Calculated properties

With SCAN, we obtain for LiNbO3-type LiTaO3 a computed band-gap energy of 4.1 eV. As measured, it has a band gap of 4.8 eV (powder, UV-vis diffuse reflectance). Calculations on a (0 1 0) slab of In-Sn compound In4Sn (C2/m, no. 12) (3.6 Å film) with DFT-PBE yield a computed band-gap energy of 0.0 eV. Calculations on LaYAl2O6 (lanthanum yttrium aluminum oxide) (P4/mmm, no. 123) with HSE06@PBE yield a computed band-gap energy of 4.9 eV. With DFT (LDA), we obtain for a (0 1 0) slab of high-temperature LaBO3 (5.1 Å film) a computed band-gap energy of 3.6 eV.